- AgAlS$_2$ [R-3m]: HSE06 hybrid DFT calculated lowest direct band-gap energy E$_{dir}$ 3.229 eV [experiment: AgAlS2 (chalcopyrite, I-42d): band gap 3.13 eV]
- AlGa3P2As2 [P3m1], at 4 GPa: Hartree-Fock calculated lowest direct band-gap energy E$_{dir}$ 7.561 eV
- BeO [P63/m]: DD-RSH-CAM calculated lowest direct band-gap energy E$_{dir}$ 10.78 eV [experiment: BeO (P63mc): band gap 10.59 eV (ground-state structure, not zinc-blende)]
- Al$_4$P$_2$AsSb [R3m], +3% biaxial strain in (0001), no Poisson relaxation: HSE06 hybrid DFT calculated lowest direct band-gap energy E$_{dir}$ 1.262 eV
- Cs$_3$Nb$_2$BiO$_9$ [P-3m1]: DFT (PBEsol) calculated lowest direct band-gap energy E$_{dir}$ 0.411 eV
- YGaF6 [Fm-3m], -2% biaxial strain in the (001) plane: HSE06 hybrid DFT calculated lowest direct band-gap energy E$_{dir}$ 9.190 eV
- Sc$_2$SiGeSe$_6$ [R3], -4.5% biaxial strain in (0001), no Poisson relaxation: PBE0 calculated lowest direct band-gap energy E$_{dir}$ 2.667 eV
- Rb2PdH6 [Fm-3m]: r²SCAN+D3(BJ)-ATM calculated lowest direct band-gap energy E$_{dir}$ 3.814 eV
- orthorhombic MgSiN$_2$: M05 calculated lowest direct band-gap energy E$_{dir}$ 7.338 eV [experiment: MgSiN2 (Pna21): smallest direct gap 6.35 eV (film, optical transmittance)]
- Y$_2$Cl$_2$I$_3$Br [P1]: HSE06+D3(BJ) calculated lowest direct band-gap energy E$_{dir}$ 3.845 eV, m$_h$* (harmonic average over directions) 1.026 m₀, Hill-averaged shear modulus G$_H$ 5.58 GPa, polycrystalline Young's modulus (Hill) 14.52 GPa, Voigt-Reuss-Hill Poisson ratio ν$_{VRH}$ 0.300
- Ca$_2$MgSbAs [Cmc2$_1$]: HSE06 hybrid DFT calculated lowest direct band-gap energy E$_{dir}$ 1.562 eV
- CsTlO$_2$ [R3m]: DFT-LDA calculated lowest direct band-gap energy E$_{dir}$ 1.149 eV
- AgSnGaF$_6$ [P312], (11-20) in-plane biaxial strain of -1%: HSE06 hybrid DFT calculated lowest direct band-gap energy E$_{dir}$ 4.570 eV
- wurtzite ZnSe [P6$_3$mc]: evGW0@r²SCAN calculated lowest direct band-gap energy E$_{dir}$ 2.832 eV [experiment: band gap 2.8 eV (wurtzite)]
- Mg2SeTe [R3m], -2.4% biaxial strain in the (0001) plane: HSE06 hybrid DFT calculated lowest direct band-gap energy E$_{dir}$ 2.502 eV, elastic strain energy 8.682 meV/atom, ⟨σ$_∥$⟩ (tension positive) -1.959 GPa
- MgZnS$_2$ [I4$_1$/amd]: HSE06 hybrid DFT calculated lowest direct band-gap energy E$_{dir}$ 2.392 eV
- In$_4$GaAs$_5$ [I-4]: HSE06 hybrid DFT calculated lowest direct band-gap energy E$_{dir}$ 0.527 eV, m$_h$* (harmonic average over directions) 0.077 m₀ [experiment: Ga0.2In0.8As (alloy, F-43m): band gap 0.51 eV (film, 300 K, direct; epitaxial single crystal on (100) GaAs, n = 1e17-1e18 cm-3, electroreflectance)]
- Mg2SiO4 [P-3m1], +3% biaxial strain in the (0001) plane, other dimensions held: AM05 calculated lowest direct band-gap energy E$_{dir}$ 4.529 eV [experiment: unstrained Mg2SiO4 (forsterite, Pnma): band gap 8.8 eV (298 K, approximate value)]
- Ge$_5$Si [P3m1], +1.6% uniaxial deformation along [0001]: HSE06 hybrid DFT calculated lowest direct band-gap energy E$_{dir}$ 1.089 eV
- BaPbF$_6$ [R-3]: DFT (PBEsol) calculated lowest direct band-gap energy E$_{dir}$ 3.341 eV
- InAl$_4$PAs$_4$ [R3m], -1.5% uniaxial deformation along [0001]: HISS calculated lowest direct band-gap energy E$_{dir}$ 2.304 eV
- AgBa$_2$TlI$_6$ [R3], same cell size and shape as KBa$_2$TlI$_6$: HISS calculated lowest direct band-gap energy E$_{dir}$ 4.497 eV
- BaBi$_2$O$_4$ [C2/m], under an applied pressure of 4.5 GPa: HSE06+D3(BJ) calculated lowest direct band-gap energy E$_{dir}$ 3.525 eV
- CsNa$_2$CuO$_2$ [I4/mmm]: LC-ωPBE calculated lowest direct band-gap energy E$_{dir}$ 8.928 eV